Computed values

Task: estimate the hybrid DFT (HSE06) result for Al2S3 (Cmc2_1).
Answer: V/N 22.5 Å^3/atom

Task: estimate the DFT (r2SCAN) result for Sn2Ge (P4_32_12).
Answer: V/N 27.7 Å^3/atom

Q: What does r2SCAN+rVV10 give for NaMg2AlS4 (Pmn2_1)?
A: The V/N is 22.7 Å^3/atom.

Task: estimate the r2SCAN+rVV10 result for ScHf3S6 (C2/m).
Answer: V/N 19.9 Å^3/atom

Task: estimate the r2SCAN+U result for Co2Ga2GeO8 (C2/m) (spin-paired calculation).
Answer: V/N 9.8 Å^3/atom

Task: estimate the r2SCAN+U result for CuRu3O12 (R3c).
Answer: V/N 18.6 Å^3/atom

Task: estimate the hybrid DFT (HSE06) result for BiTa3S6 (R-3c).
Answer: V/N 20.5 Å^3/atom

Q: What does DFT (r2SCAN) give for inverse perovskite Lu3InN?
A: The V/N is 20.2 Å^3/atom.
In experiments on it, the volume is 20.39 Å³/atom (diffraction).

Task: estimate the r2SCAN+rVV10 result for BaCdGeS4 (Ama2).
Answer: V/N 26.4 Å^3/atom

Q: What does r2SCAN+rVV10 give for InAs (Pbam)?
A: The V/N is 28.4 Å^3/atom.
When InAs (F-43m) is measured, the volume is 27.79 Å³/atom (diffraction).

Task: estimate the DFT (r2SCAN) result for LuZrPd6 (Fm-3m).
Answer: V/N 16.2 Å^3/atom

Task: estimate the DFT (r2SCAN) result for Cu2SCl (Pmn2_1).
Answer: V/N 18.7 Å^3/atom

Task: estimate the DFT (r2SCAN) result for Sr2AgHgCdV3O12 (Ibca).
Answer: V/N 13.9 Å^3/atom

Q: What does DFT (r2SCAN) give for half-Heusler HfPdSn (F-43m)?
A: The V/N is 21.1 Å^3/atom.
Experimentally, it has a volume of 20.83 Å³/atom (diffraction).

Q: What does DFT (r2SCAN) give for RbB2PO6 (Pna21) (no spin)?
A: The V/N is 13.3 Å^3/atom.

Q: What does r2SCAN+rVV10 give for NaBi3Se4 (Pm-3m)?
A: The V/N is 27.1 Å^3/atom.